With DFT (PBEsol), we obtain for ordered Mg$_{0.25}$Zn$_{0.75}$O (#156) an average volume per atom of 11.9 Å3/atom.
Calculations on Cs2PdC2 (P-3m1) with DFT (PBEsol) yield a G$_{Hill}$ of 13.09 GPa, an aggregate Young's modulus Y (VRH) of 34.67 GPa, an elastic stiffness coefficient c$_{11}$ of 33.45 GPa, an elastic stiffness coefficient c$_{12}$ of 17.97 GPa and an elastic stiffness coefficient c$_{13}$ of 10.17 GPa.
Calculations on As$_2$Os$_2$O$_7$ (#227) with hybrid DFT (HSE06) yield a theoretical direct band gap of 0.322 eV.
With DFT (r2SCAN), we obtain for CoNi$_2$B$_3$ (cobalt nickel boride) (#38) (under biaxial strain of +3% in the (001) plane) a N(E) within ~0.4 eV of E$_F$ of 0.390 states/eV per atom.
With DFT (PBE), we obtain for TaNb2CN2 (Immm) an a-axis lattice constant of 3.134 Å, a lattice constant b of 4.433 Å, a c of 9.445 Å, a mass density of 10.30 g/cm^3 and a mean distance to the closest neighbouring atom of 2.194 Å.
Calculations on NbReB$_4$ (niobium rhenium boride) (#187) with DFT (LDA) yield a N(E) within ~0.4 eV of E$_F$ of 0.295 states/eV per atom.
With rev-vdW-DF2, we obtain for ordered Zr$_{0.5}$Hf$_{0.5}$S$_2$ (#156) an average volume per atom of 22.5 Å3/atom.
Calculations on InGaAsSb (#25) with PW91 yield a theoretical electronic band gap of 0.00 eV.
Calculations on CsRbPtCl$_3$Br$_3$ (#160) with DFT (PBE) yield a K$_0$ of 9 GPa.
With PBE+U, we obtain for Ba$_3$WV$_2$O$_9$ (barium tungsten vanadium oxide) (#194) an E$_{form}$ of -2.85 eV atom⁻¹.
With DFT (PBEsol), we obtain for Al$_2$GaBNAs$_3$ (#38) an E$_{form}$ of -0.29 eV atom⁻¹.
With DFT (PBEsol), we obtain for Ru$_7$Co intermetallic (#38) (uniaxially strained by +0.5% along [001]) a largest Ru–ligand distance in the first coordination shell of 2.713 Å and a mean strain normal to the load axis of -0.124 %.
With PET-OMat-S (machine-learned potential), we obtain for LuCoMnO$_4$ (lutetium cobalt manganese oxide) (#160) a G$_{Hill}$ of 56.44 GPa, an aggregate Young's modulus Y (VRH) of 150.4 GPa, an elastic stiffness coefficient c$_{11}$ of 225.3 GPa, an elastic stiffness coefficient c$_{12}$ of 127.2 GPa, an elastic stiffness coefficient c$_{13}$ of 106.6 GPa and an elastic stiffness coefficient c$_{33}$ of 218.6 GPa.
With DFT (PBE), we obtain for InGaAlP$_3$ (indium gallium aluminum phosphide) (#156) an elastic stiffness coefficient c$_{13}$ of 36.13 GPa, an elastic stiffness coefficient c$_{33}$ of 148.4 GPa, an elastic stiffness coefficient c$_{44}$ of 36.67 GPa, a Poisson's ratio (Voigt–Reuss–Hill average) of 0.257, a Vickers hardness H$_V$ from an empirical formula of 6.271 GPa and a longitudinal acoustic velocity (polycrystalline average) of 5.838 km/s.
In experiments on unstrained LiAsF6 (R-3), a = 5.016, c = 13.028 Å (powder XRD). Calculations on LiAsF$_6$ (#148) (under biaxial strain of +0.8% in the (0001) plane) with DFT (r2SCAN) (remark: doubtful: two programs disagree under PBEsol) yield an a-axis lattice constant of 4.927 Å.
With DFT (PBE), we obtain for Ba$_2$TiNbO$_6$ (barium titanium niobium oxide) (#123) an E$_{form}$ of -2.97 eV atom⁻¹.
With PET-MAD-S 1.6+D3(BJ) (machine-learned potential), we obtain for ordered LiBr$_{0.5}$Cl$_{0.5}$ (#227) an average volume per atom of 18.1 Å3/atom.
Measurements on LuIn3 (Pm-3m) find a volume of 23.59 Å³/atom (diffraction). Calculations on LuIn$_3$ intermetallic (#221) with DFT (PBEsol) yield an average volume per atom of 23.1 Å3/atom.
Calculations on ordered Sn$_{0.5}$Si$_{4.5}$C (#8) with GFN1-xTB (tight binding) yield a N(E) within ~0.4 eV of E$_F$ of 0.117 states/eV per atom.
Calculations on TiNbSi$_4$ (titanium niobium silicide) (#22) (+1.6% strain along the [100] axis, no transverse cell relaxation) with DFT (r2SCAN) yield a N(E) within ~0.2 eV of E$_F$ of 0.236 states/eV per atom.
With PET-OMAD-S (machine-learned potential), we obtain for Li3BaGaTe4 (P-43m) a lowest zone-center optical phonon frequency (negative if imaginary) of 41.56 1/cm.
Calculations on CoNiIn$_2$ intermetallic (#123) with DFT (r2SCAN) yield a total magnetic moment per atom of 0.31 μB/atom.
Calculations on InGaBSb$_3$ (#8) with MACE-MPA-0 (machine-learned potential) yield a K$_0$ of 54 GPa.
Calculations on a sheet of CdI$_2$ (cadmium iodide) with hybrid DFT (HSE06) yield a theoretical direct band gap of 3.726 eV.
As measured, CrSi2 (P6422) has a volume of 12.02 Å³/atom (diffraction). Calculations on CrSi$_2$ (chromium silicide) (#225) with MACE-MPA-0 (machine-learned potential) yield an average volume per atom of 13.7 Å3/atom.
Calculations on CuPt-type In$_{0.5}$Ga$_{0.5}$As (under biaxial strain of -0.5% in the (0001) plane) with PET-OMAD-S (machine-learned potential) yield a lowest zone-center optical phonon frequency (negative if imaginary) of 42.07 1/cm.
Calculations on PtPdTe$_2$Se$_2$ (#156) (uniaxially strained by +3% along [11-20]) with DFT (PBEsol) yield an average volume per atom of 21.8 Å3/atom.
Experimentally, ZnSe (F-43m) has a band gap of 2.7 eV (bulk). With GW (G₀W₀@PBE), we obtain for cubic ZnSe a theoretical electronic band gap of 2.11 eV.
Calculations on Pb$_2$TiVO$_6$ (lead titanium vanadium oxide) (#123) with DFT (PBEsol) yield an E$_{form}$ of -2.17 eV atom⁻¹.
Calculations on IrAgCdSn intermetallic (#4) (under biaxial strain of -1.6% in the (100) plane) with DFT (PBE) yield a largest Ag–ligand distance in the first coordination shell of 3.359 Å and a relative change in the (100) interplanar spacing of 1.295 %.
Calculations on La$_2$BiAlO$_6$ (lanthanum bismuth aluminum oxide) (#12) with HSE06@PBE yield a theoretical direct band gap of 4.372 eV.
With SevenNet-l3i5 (machine-learned potential), we obtain for CrHfN$_2$ (chromium hafnium nitride) (#123) a K$_0$ of 240 GPa.